Simulation summary

Y2Fe14B [P42/mnm]; revPBE; formation energy per atom: -0.12 eV/atom
PrLuSe3 [Cmcm]; LAK; average volume per atom: 27.4 Å3/atom [observed: volume = 25.67 Å³/atom (193 K, diffraction)]
K3B6O10Cl [R3m], on the r2SCAN structure; CAM-B3LYP; calculated Eg^dir: 9.94 eV
VCuRb₂S₄ [Fddd, No. 70]; PBEsol; average volume per atom: 25.8 Å3/atom [observed: volume = 26.55 Å³/atom (293 K, diffraction)]